Computed values

According to r2SCAN+D4, Tl2CeP2S7 (space group P2_1/c, No. 14) has a volume of 25.7 Å³ per atom. Experiment gives it a volume of 25.06 Å³/atom (175 K, diffraction).
According to HSE06, CdI2-type magnesium diiodide (space group P-3m1, No. 164) has a computed band gap of 4.60 eV.